{"compound": "tetragonal digallium pentatelluride", "space_group": "I4/m", "system": "ε = +2.25% along [100], all other strain components zero", "method": "LDA", "calculated smallest direct gap [eV]": 0.807, "expt.": "Ga2Te5 (I4/m): smallest direct gap 1.36 eV (film, optical absorption corrected for scattering)"}